Computed values

Task: estimate the HSE06+D3 result for monoclinic magnesium thiogallate in C2/c, No. 15.
Answer: high-frequency dielectric constant ε_∞ 5.15

Q: What does optB86b-vdW give for cubic iridium triarsenide in Im-3, No. 204?
A: The orientation-averaged shear modulus G is 86.5 GPa, the Young's modulus (isotropic average) is 214 GPa, the effective isotropic Poisson ratio is 0.236, the elastic modulus C11 is 262 GPa, the elastic modulus C12 is 71.4 GPa and the elastic modulus C13 is 71.4 GPa.

Task: estimate the HSEsol result for monoclinic boron carbide in Cm, No. 8.
Answer: average volume per atom 7.1 Å^3/atom

When Cs2ZnSn3Se8 (P212121) is measured, the volume is 32.44 Å³/atom (293 K, diffraction).
Task: estimate the MS2 result for Cs2ZnSn3Se8 in P212121.
Answer: average volume per atom 34.5 Å^3/atom

Q: What does PBE+U give for rutile nickel fluoride (remark: in its own antiferromagnetic order)?
A: The net magnetic moment μ is 0.00 Bohr magnetons per atom.

Experimentally, LuRh2 (Fd-3m) has a = 7.412 Å (C15 Cu2Mg type).
Task: estimate the DFT (PBE) result for C15 LuRh2 in Fd-3m, No. 227.
Answer: a-axis lattice constant 7.474 Å

Task: estimate the HSEsol result for CrF2 in P21/c (remark: in its own antiferromagnetic order).
Answer: net magnetic moment μ 0.00 Bohr magnetons per atom

As measured, HoIr2 (Fd-3m) has a = 7.503 Å (diffraction).
Q: What does AM05 give for cubic intermetallic HoIr2 in Fd-3m, No. 227?
A: The a-axis lattice constant is 7.454 Å.

Q: What does AM05 give for triclinic B4Be4Na2O11 in P1, No. 1?
A: The calculated band gap is 5.10 eV.

Task: estimate the PBEsol+U, on the crystal relaxed again in that, with a U of 3.5 eV on Fe result for orthorhombic gadolinium orthoferrite in Pnma, No. 62 (remark: the highest of several in any direction).
Answer: zone-centre longitudinal optic mode frequency 604 cm^-1

As measured, ZnSe (F-43m) has a volume of 22.76 Å³/atom (diffraction).
Q: What does DFT-LDA give for zinc selenide?
A: The average volume per atom is 21.6 Å^3/atom.

Experimentally, CaS (Fm-3m) has a static permittivity of 9.3.
Q: What does r2SCAN+D4 give for rock-salt calcium sulfide in Fm-3m, No. 225?
A: The static ε_r is 10.6.